We ran SCAN on CuGaOTe in P3m1 and found that its near-Fermi-level density of states (DOS, window half-width ≈ 0.2 eV) is 0.457 states/eV per atom and its mean carrier speed at the Fermi energy is 4.646 10⁵ m/s.
We ran B3LYP on Ti2Pt2GeSi in P-4m2 (+1.5% biaxial strain in the (001) plane, other dimensions held) and found that its theoretical E_gap is 1.99 eV.
We ran MEAM (force field) on NiFe in P4/mmm (+6.75% shear strain between [001] and [110]) and found that its ΔE vs. the undeformed cell is 14.39 meV/atom and its shear stress is 6.061 GPa.
We ran LDA on NiAs-type CrSe (remark: not the ground state; doubtful: it includes the strain energy of another functional's geometry) and found that its E_form is -0.18 eV per atom.
We ran SevenNet-l3i5 (machine-learned potential) on the lanthanum bismuth aluminum oxide La2BiAlO6 in R-3 and found that its bulk modulus B is 111 GPa.
When fluorite-type CoSi2 in Fm-3m is calculated with GFN1-xTB (tight binding) (remark: without LO-TO splitting), the highest phonon wavenumber at q = 0 (without LO–TO splitting) is 336 cm⁻¹.
We ran GGA-PBEsol on Ti2Nb2MoN5 in Cm (+3.6% biaxial strain in the (001) plane) and found that its near-Fermi-level density of states (DOS, window half-width ≈ 0.2 eV) is 0.502 states/eV per atom, its ΔE vs. the undeformed cell is 43.07 meV/atom and its ⟨σ∥⟩ (tension positive) is 18.29 GPa.
When CuAlSSe in Cc is calculated with SevenNet-0 (machine-learned potential), the cell volume per atom is 20.4 Å³/atom.
When PdRu3SiGe3 in Pm is calculated with GGA-PBEsol, the density ρ is 9.409 g/cm3, the mean NN distance is 2.451 angstrom, the lattice parameter a is 5.837 angstrom, the lattice parameter b is 3.068 angstrom, the length of lattice vector c is 6.461 angstrom and the β angle of the conventional unit cell is 90.70 deg.
When WMoSe3Te in P3m1 (-0.75% uniaxial strain along [1-100]) is calculated with LDA, the theoretical minimum vertical band gap is 1.077 eV.
When BaSrZrTiO6 in Pmm2 (-1.5% uniaxial strain parallel to [001]) is calculated with vdW-DF-C09 (remark: doubtful), the harmonic mean of the directional hole effective masses is 1.204 mₑ.
We ran GGA-PBEsol on Sn3S2Se in P-3m1 (lattice fixed to that of Pb3S2Se) and found that its bulk modulus B is 42 GPa.
When a sheet of NbWS4 (+2% biaxial strain in its plane) is calculated with GGA-PBEsol, the work function Φ is 5.97 eV.
When BC2As in Pmm2 (+2% biaxial strain parallel to (100)) is calculated with LDA, the cell volume per atom is 9.3 Å³/atom.
When the palladium nickel silicide PdNiSi2 in Pmm2 (-1.5% uniaxial strain parallel to [001]) is calculated with GGA-PBE (remark: doubtful), the near-Fermi-level density of states (DOS, window half-width ≈ 0.4 eV) is 0.287 states/eV per atom, the ΔE vs. the undeformed cell is 2.086 meV/atom and the uniaxial stress σ (positive in tension) is -3.715 GPa.
We ran GGA-PBE on the tantalum hafnium silicide Ta2HfSi6 in C222 and found that its cell volume per atom is 15.2 Å³/atom.
When the cobalt nickel boride Co3Ni5B4 in Amm2 (-3% biaxial strain parallel to (001)) is calculated with rSCAN, the near-Fermi-level density of states (DOS, window half-width ≈ 0.4 eV) is 0.684 states/eV per atom, the spin polarization near EF is -44.60 % and the maximum atom-resolved spin moment is 1.373 Bohr magnetons.
When Ge5SiN8 in Pm is calculated with GGA-PBEsol, the minimum first-shell distance around N is 1.739 angstrom and the longest center-to-vertex distance in the N coordination polyhedron is 1.873 angstrom.
In experiments on unstrained Cu2HgI4 (I-42m), the volume is 32.45 Å³/atom (diffraction). We ran GFN1-xTB (tight binding) on tetragonal Cu2HgI4 (+1.2% biaxial strain parallel to (100)) and found that its cell volume per atom is 33.9 Å³/atom.
When Ga8P3As2Sb3 in Pm (+2.4% biaxial strain parallel to (100)) is calculated with GGA-PBE, the cell volume per atom is 25.7 Å³/atom.
We ran rigid-ion Morse (force field) on the cobalt oxide CoO in R3m (-3% biaxial strain parallel to (0001)) (remark: doubtful) and found that its ΔE vs. the undeformed cell is 15.41 meV/atom and its ⟨σ∥⟩ (tension positive) is -7.080 GPa.
When SnGeS2 in Pmn21 is calculated with rev-vdW-DF2, the E_form is -0.49 eV per atom.
When NbMoN2 in P-3m1 is calculated with r²SCAN (remark: without LO-TO splitting), the highest phonon wavenumber at q = 0 (without LO–TO splitting) is 575 cm⁻¹.
When YZn (Pm-3m) is measured, the C44 is 47.3 GPa (single crystal, single-crystal measurement) and the Debye temperature is 306.8 K (single crystal, from elastic constants, single-crystal elastic constants). When CsCl-type YZn is calculated with WC, the elastic constant C44 is 46.90 GPa, the ν (Hill average) is 0.279, the aggregate compressional wave velocity VP is 4.407 km/s, the isotropic aggregate VS is 2.441 km/s and the Debye temperature from elastic constants is 290.0 K.
We ran GGA-PBE on SnSi2Ge3 in I-4m2 ((001) biaxial strain, ε∥ = +3%, ε⊥ = 0) and found that its ΔE vs. the undeformed cell is 18.18 meV/atom and its ⟨σ∥⟩ (tension positive) is 3.714 GPa.
We ran r²SCAN on NiAuSn8 intermetallic in C222 and found that its cell volume per atom is 24.0 Å³/atom.
Experiment gives AlYO3 (P63/mmc) a volume of 12.34 Å³/atom (diffraction). When the aluminum yttrium oxide AlYO3 in P3m1 is calculated with revPBE (remark: doubtful: it relaxed to a cell whose proportions differ from the given one's by over 8%), the cell volume per atom is 13.4 Å³/atom.
Experimentally, LaCoO3 (phase not stated) has a saturation moment per atom of 0.12 μB (10 K, tensile-strained epitaxial film on LSAT(110), magnetization curve). We ran LDA (VWN) on rhombohedral perovskite LaCoO3 and found that its net magnetization is 0.28 Bohr magnetons per atom.
We ran LDA on Cs2TeCl3I3 in R3m (remark: doubtful: it includes the strain energy of another functional's geometry) and found that its E_form is -1.55 eV per atom.
When rhombohedral BiAlO3 in R3c (-1% biaxial strain parallel to (0001)) is calculated with GGA-PBEsol, the strain perpendicular to the (0001) plane is 0.484 %.
We ran GGA-PBE on TaCr5N6 in P-6m2 and found that its E_form is -0.51 eV per atom.
We ran PBE+D3 on the magnesium cadmium oxide Mg4CdO5 in Immm and found that its theoretical minimum vertical band gap is 2.797 eV.